Calculations on O4SiTi (I-4) (+2% biaxial strain in the (001) plane) with DFT (PBEsol) yield a strain energy of 4.147 meV per atom and an average of the two in-plane principal stresses (tension taken as positive) of 1.698 GPa.

In the lab, AlN (F-43m) shows a smallest direct gap of 5.93 eV (film, spectroscopic ellipsometry). Calculations on AlN (R3m) with HLE17 yield a theoretical lowest direct bandgap of 4.795 eV.

Calculations on ordered Mg0.6Zn0.4Se (R-3m) with MS0 yield a V/N of 19.8 Å³/atom.

Calculations on ordered Sn0.125Si0.875C (R3m) with r2SCAN+SOC yield a theoretical lowest direct bandgap of 2.659 eV.

With OFR2, we obtain for CaGeO3 perovskite (Pnma) (-1.5% biaxial strain in the (100) plane) a theoretical lowest direct bandgap of 2.700 eV.

With rSCAN, we obtain for zinc-blende SiGe (F-43m) (+1% uniaxial strain along [110]) a V/N of 21.6 Å³/atom.

With hybrid DFT (HSE06), we obtain for Cu3In2Te2 (R-3m) (remark: doubtful: it includes the strain energy of another functional's geometry) an E_f of -0.09 eV per atom.

With DFT (PBEsol), we obtain for B2O6PbSn (R-3) (+1% uniaxial strain along [0001]) a static dielectric constant ε0 of 15.2.